DFT results

According to HSE06, Mg3ZnO4 (Imm2) has a theoretical widest band gap in the vicinity of the Fermi level of 4.221 eV and a theoretical E_LUMO − E_HOMO of 4.221 eV.
According to HSE06+D3(BJ), YClBr₂ (#12) has a theoretical widest band gap in the vicinity of the Fermi level of 5.053 eV and a theoretical E_LUMO − E_HOMO of 5.053 eV.
At the r²SCAN0 level, Sc on the Ba site in tetragonal BaO₂ (Sc doping level: 5%) shows a theoretical widest band gap in the vicinity of the Fermi level of 4.284 eV, a theoretical E_LUMO − E_HOMO of 4.284 eV, a net spin magnetic moment per cell of 1 μB and a largest atomic spin magnetic moment of 0.749 μB.
According to DD-PBE0, Nb on the Sn site in SnBePAs (#24) (site fraction 1/8) has a theoretical widest band gap in the vicinity of the Fermi level of 0.401 eV, a theoretical E_LUMO − E_HOMO of 0.401 eV, a net spin magnetic moment per cell of 1 μB and a largest atomic spin magnetic moment of 0.588 μB.
At the HSE06 level, a neutral Cu antisite on the Lu site in CuLuO₂ (#194) (32-atom simulation cell) shows a theoretical widest band gap in the vicinity of the Fermi level of 2.388 eV, a theoretical E_LUMO − E_HOMO of 0.919 eV, a net spin magnetic moment per cell of 2 μB and a largest atomic spin magnetic moment of 0.931 μB.
At the HSE06 level, a neutral Be antisite on the Cd site in CdBeSSe (#156) (36-atom simulation cell) shows a theoretical widest band gap in the vicinity of the Fermi level of 2.181 eV and a theoretical E_LUMO − E_HOMO of 2.181 eV.
At the DD-r²SCANH level, ZnHgSSe (#6) shows a theoretical widest band gap in the vicinity of the Fermi level of 1.147 eV and a theoretical E_LUMO − E_HOMO of 1.147 eV.
At the HSE06 level, CrZnLa₂O₆ (#148) (remark: doubtful) shows a theoretical widest band gap in the vicinity of the Fermi level of 2.496 eV.
At the evGW0@r²SCAN level, In2AlAs3 (P21) shows a theoretical widest band gap in the vicinity of the Fermi level of 1.161 eV and a theoretical E_LUMO − E_HOMO of 1.161 eV.
At the evGW0@r²SCAN level, Tl on the Al site in C54 Al₂Ru (Tl doping level: 3.12%) (remark: doubtful) shows a theoretical widest band gap in the vicinity of the Fermi level of 1.032 eV and a theoretical E_LUMO − E_HOMO of 1.032 eV. When undoped Al2Ru (Fddd) is measured, the band gap is 0.3 eV (polycrystal, 95% dense, Arrhenius fit of resistivity above 500 K).
At the HSE06 level, SrCa8Sb6 (R-3) shows a theoretical widest band gap in the vicinity of the Fermi level of 1.577 eV and a theoretical E_LUMO − E_HOMO of 1.577 eV.
According to CAM-B3LYP, GaCuCl₂I₂ (#1) has a theoretical widest band gap in the vicinity of the Fermi level of 6.463 eV and a theoretical E_LUMO − E_HOMO of 6.463 eV.
According to HSE06, Te on the S site (site 3 of 3) in hexagonal Ga₂S₃ (site fraction 1/18) has a theoretical widest band gap in the vicinity of the Fermi level of 2.215 eV and a theoretical E_LUMO − E_HOMO of 2.215 eV. Experimentally, undoped Ga2S3 (Cc) has a band gap of 3.2 eV.
At the HSE12s level, vanadium on the Zr site in zircon (ZrSiO₄) (site fraction 1/8) shows a theoretical widest band gap in the vicinity of the Fermi level of 4.220 eV, a theoretical E_LUMO − E_HOMO of 4.220 eV, a net spin magnetic moment per cell of 1 μB and a largest atomic spin magnetic moment of 0.968 μB. Experiment gives undoped ZrSiO4 (body-centred tetragonal, I41/amd) a band gap of 6.5 eV (approximate).
According to r2SCAN, Se on the O site in spinel GeCu₂O₄ (#141) (site fraction 1/16) has a theoretical widest band gap in the vicinity of the Fermi level of 0.379 eV and a theoretical E_LUMO − E_HOMO of 0.379 eV.
At the RS-DDH level, ordered Mg₀.₁₂₅Cd₀.₈₇₅Te (#8) shows a theoretical widest band gap in the vicinity of the Fermi level of 1.513 eV and a theoretical E_LUMO − E_HOMO of 1.513 eV.
According to AM05, As on the S site (site 3 of 4) in ZnCd₆S₄Se₃ (#160) (site fraction 1/12) has a theoretical widest band gap in the vicinity of the Fermi level of 0.625 eV and a theoretical E_LUMO − E_HOMO of 0.000 eV.
At the r²SCAN+D3(BJ) level, a neutral In monovacancy in InHS (#2) (24-atom simulation cell) (remark: doubtful) shows a theoretical widest band gap in the vicinity of the Fermi level of 0.672 eV.
According to HSE06, UCs₂O₂Cl₄ (#12) has a theoretical widest band gap in the vicinity of the Fermi level of 4.291 eV and a theoretical E_LUMO − E_HOMO of 4.291 eV.
According to HSE06, Pb on the Zn site in perovskite ZnGeO₃ (#62) (site fraction 1/8) has a theoretical widest band gap in the vicinity of the Fermi level of 1.960 eV and a theoretical E_LUMO − E_HOMO of 1.960 eV.
At the HSE06 level, Fe₂P₂O₇ (#14) (remark: doubtful) shows a theoretical widest band gap in the vicinity of the Fermi level of 3.957 eV.
According to DD-r²SCANH, HgCd₂MgS₄ (#6) has a theoretical widest band gap in the vicinity of the Fermi level of 2.629 eV and a theoretical E_LUMO − E_HOMO of 2.629 eV.
At the HISS level, PbCdNa₂O₄ (#10) shows a theoretical widest band gap in the vicinity of the Fermi level of 2.999 eV and a theoretical E_LUMO − E_HOMO of 2.999 eV.
According to PBEsol, In2Ga2P3As (Pm) has a theoretical widest band gap in the vicinity of the Fermi level of 0.408 eV and a theoretical E_LUMO − E_HOMO of 0.408 eV.